Task: estimate the MACE-MPA-0 (machine-learned potential) result for In substituting for W in NbWSe2Te2 (P3m1) (1 in 4) (remark: doubtful: it includes the strain energy of another functional's geometry).
Answer: energy of substitution 1.76 eV

Task: estimate the r²SCAN result for the (110) surface plane of niobium(III) nitride (I4_1md, #109) (thickness t = 5.1 Å).
Answer: EA 2.70 eV

Q: What does HSE give for an atomically thin sheet of bulk Janus 3R-MoSSe (N = 2 layers)?
A: The theoretical smallest direct gap is 1.685 eV.

Q: What does r²SCAN give for substitutional Rh on the Ir site in skutterudite iridium triantimonide (1 out of 8)?
A: The lattice parameter along the a axis is 9.326 Å, the mean dopant–neighbour distance over the 6 closest atoms is 2.627 Å and the volumetric strain based on volume per atom is -0.064 %.

Task: estimate the PBE+D3(BJ) result for an atomically thin sheet of SnSTe (P3m1, #156) (N = 3 layers).
Answer: ⟨dNN⟩ 2.734 Å, separation of the outermost nuclei along the surface normal 15.54 Å and average interlayer distance d 6.111 Å

Task: estimate the r²SCAN result for ordered In0.5Ga0.5As0.5Sb0.5 (Cm, #8).
Answer: volume 28.7 Å3/atom

Task: estimate the PBE+D3(BJ) result for ScVAs2Br2 (Pm, #6).
Answer: lattice parameter along the a axis 6.098 Å, unit cell dimension b 3.552 Å, unit-cell parameter c 6.312 Å, volumetric mass density 4.926 g/cc, ⟨dNN⟩ 2.506 Å and β (conventional cell) 90.58 deg

Q: What does BLYP give for a neutral Ge vacancy defect (site 4 of 4) in SnSi4CGe4 (Cm, #8) (30-site supercell, all Δμ = 0 relative to the elemental phases) (remark: doubtful: it includes the strain energy of another functional's geometry)?
A: The defect formation energy is 0.91 eV.

Task: estimate the AM05 result for the (010) surface plane of ordered HfTa0.5Nb0.5C2 (C2/m, #12) (thickness t = 8.1 Å).
Answer: work function Φ 3.40 eV

Task: estimate the PBE+D3(BJ) result for an atomically thin sheet of TiSnSSe3 (Pm, #6) (N = 2 layers).
Answer: cleaving energy 0.40 J m⁻²

Q: What does GGA-PBEsol give for the (10-10) surface of CoFe (R-3m) (3.6 Å film)?
A: The magnetization M is 2.25 Bohr magnetons per atom.

Q: What does r²SCAN give for the (010) surface of PbSO3 (P21/m) (8.0 Å film)?
A: The theoretical bandgap is 2.89 eV.

Q: What does GGA-PBEsol give for TiPdSi2 (P2_1/m, #11)?
A: The volume is 14.7 Å3/atom.

Task: estimate the GGA-PBEsol result for a neutral Ge vacancy defect (next to 4 Si) in ordered Si0.5Ge0.375Sn0.125 (P3m1, #156) (cell size N_atoms = 32).
Answer: mean density of states in a window of roughly ±0.4 eV centred on EF 0.195 states/eV per atom

Task: estimate the DFT-LDA result for a sheet of NbW2S3Se3 (Cm) (1 layer) (remark: doubtful: it includes the strain energy of another functional's geometry).
Answer: formation energy -0.85 eV atom⁻¹

Q: What does PBEsol0 give for ordered Sn0.25Ge0.25Si0.5O2 (P1, #1)?
A: The theoretical bandgap is 5.68 eV.

Task: estimate the PBE+D3(BJ) result for an atomically thin sheet of HfSnSe4 (C2/m, #12) (N = 2 layers).
Answer: ⟨dNN⟩ 2.672 Å, separation of the outermost nuclei along the surface normal 9.421 Å and average interlayer distance d 6.118 Å

Task: estimate the SevenNet-l3i5 (machine-learned potential) result for Pb4S3Se (R-3m).
Answer: volume 27.8 Å3/atom

Task: estimate the DFT-LDA result for the (11-20) surface plane of Mo3Ru3Co (R3m, #160) (thickness t = 6.7 Å).
Answer: magnetization M 0.10 Bohr magnetons per atom

Q: What does GGA-PBEsol give for vacancy-ordered double perovskite Cs2SnCl6 (Fm-3m)?
A: The volume is 30.8 Å3/atom.
In the lab, it shows a volume of 30.97 Å³/atom (diffraction).

Q: What does PBE+D3(BJ) give for a sheet of Bi2Te3 (R-3m) (1 layer)?
A: The ionisation energy is 5.36 eV.
As measured, Bi2Te3 (R-3m) has an ionisation energy of 5.3 eV (photoemission threshold).

Q: What does GGA-PBEsol give for delta-titanium(III) nitride?
A: The formation energy is -1.96 eV atom⁻¹.
Experiment gives TiN (Fm-3m) a formation enthalpy of -332.2 kJ/mol (rock-salt, 298 K).

Task: estimate the PET-OMat-S (machine-learned potential) result for SnPbSi4Ge6 (C2, #5).
Answer: B0 57 GPa

Task: estimate the r²SCAN result for the (110) surface of IrO2 (Pa-3) (5.2 Å film) (remark: doubtful: the cells may differ in a second way, such as a distortion that only some of them made, so their differences needn't come from the stated change).
Answer: surface energy σ 2.18 J m⁻²

Q: What does GGA-PBEsol give for HgZnSnSeS3 (P1, #1)?
A: The mean interatomic distance between selenium and its 3 nearest neighbouring atoms is 2.544 Å.

Q: What does GGA-PBEsol give for the (110) surface plane of rock-salt magnesium telluride (thickness t = 4.2 Å)?
A: The ionisation energy is 4.91 eV.

Task: estimate the r²SCAN result for ordered Hf0.5Ti0.5WSi2 (Pm, #6).
Answer: lattice parameter along the a axis 6.101 Å, unit cell dimension b 4.012 Å and unit-cell parameter c 9.786 Å

Task: estimate the r2SCAN+D3(BJ) result for Sr4SeS3 (Pm-3m).
Answer: harmonic average of the effective mass of holes over crystal directions 0.519 m_0, modulus of rigidity (Hill average) 34.99 GPa, VRH Young's modulus 85.86 GPa, largest normal-mode wavenumber at the simulation cell's Brillouin-zone center 211.6 cm^-1, energy of mixing ΔE_mix (reference states: SrSe and SrS, both in space group Fm-3m) 11.07 meV/atom and νH 0.227

Task: estimate the PBE+D3(BJ) result for ordered Hf0.5Zr0.5PI (Pm, #6).
Answer: total (electronic + ionic) dielectric constant 19.0

Q: What does HSE give for a neutral Li vacancy (14-fold site) in LiH2N (C2) (32-atom cell)?
A: The theoretical maximum gap around the Fermi energy is 3.455 eV, the theoretical HOMO-LUMO gap is 0.000 eV, the cell spin magnetic moment is 1 Bohr magnetons and the largest single-site spin moment (m_max) is 0.193 Bohr magnetons.

Q: What does PBE+D3(BJ) give for 1T-tantalum disulphide?
A: The lattice parameter along the a axis is 3.327 Å, the unit-cell parameter c is 5.782 Å, the volumetric mass density is 7.341 g/cc, the ⟨dNN⟩ is 2.466 Å and the average interlayer distance d is 5.782 Å.
In the lab, TaS2 (P-3m1) shows a = 3.367, c = 5.902 Å (powder XRD) and a density of 7.1 g/cm³ (1s, pycnometry).

Q: What does r2SCAN+rVV10 give for the (100) surface plane of SrYCoO4 (I4mm, #107) (thickness t = 7.4 Å)?
A: The ionisation energy is 3.43 eV.